First-principles data

AgCd2InS4 (space group I-42m), at 6 GPa; PBEsol; volume 22 Å³/atom
pyrite-type PtSb2 (space group Pa-3), ε_biax = -1.5% in the (001) plane; r2SCAN (remark: without LO-TO splitting); top optical phonon 207 cm-1; vs observed: unstrained PtSb2 (Pa-3): highest zone-centre phonon 202 cm⁻¹ (single crystal, 295 K, far-infrared reflectivity)
Cu2GaAlO4 (space group P-3m1), at 4 GPa; PBEsol; lowest optical phonon at the zone centre (negative if imaginary) 58.13 cm⁻¹; mean lattice thermal conductivity at 300 K 41.68 W/(m K); lattice thermal conductivity across the c axis at 300 K 36.20 W/(m K); lattice thermal conductivity along the c axis at 300 K 52.65 W/(m K); mean lattice thermal conductivity at 300 K with a single isotope of each element 42.38 W/(m K)
Ga4BSb5 (space group I-4); r2SCAN; volume 26 Å³/atom
In2AgPSe2 (space group I-4m2); CAM-B3LYP; theoretical band gap 3.5 eV
ordered Cs0.5Rb1.5Te0.5Se0.5 (space group I212121); HSE06; energy of formation -1.1 eV/atom
silver sulfide (Ag2S3) (space group Fdd2); r2SCAN; volume 21 Å³/atom
Na2Ga2Se3Te (space group C2); r2SCAN; volume 28 Å³/atom
Au-Cu compound Au3Cu5 (space group Cmmm), ε_biax = -2.4% in the (001) plane; r2SCAN; lowest optical phonon at the zone centre (negative if imaginary) 52.14 cm⁻¹
NbMoN (space group P31m); r2SCAN; energy of formation -0.7 eV/atom
Be2RaAsP (space group Cmcm); r2SCAN+SOC (remark: doubtful: it includes the strain energy of another functional's geometry); energy of mixing from RaBe2P2 and RaBe2As2 in the I4/mmm structure 0.730 meV/atom
Al4GaN2Sb3 (space group I-4m2); r2SCAN; volume 19 Å³/atom
SnSi5C6 (space group P3m1); GFN1-xTB (tight binding); elastic constant C13 82.61 GPa; elastic constant C33 424.7 GPa; elastic constant C44 96.80 GPa; Poisson's ratio (Hill average) 0.244; Vickers hardness (empirical estimate) 18.76 GPa; longitudinal speed of sound in a polycrystal 9.628 km/s
calcium magnesium selenide (Ca3MgSe4) (space group Pm-3m); WC; energy of formation -1.8 eV/atom
InRbSbH (space group P3m1); PBEsol; energy of formation -0.3 eV/atom
zinc oxide (ZnO) (space group P63mc), ε_biax = +0.5% in the (11-20) plane; r2SCAN; energy relative to the unstrained cell 0.358 meV/atom; mean in-plane stress, positive in tension 0.978 GPa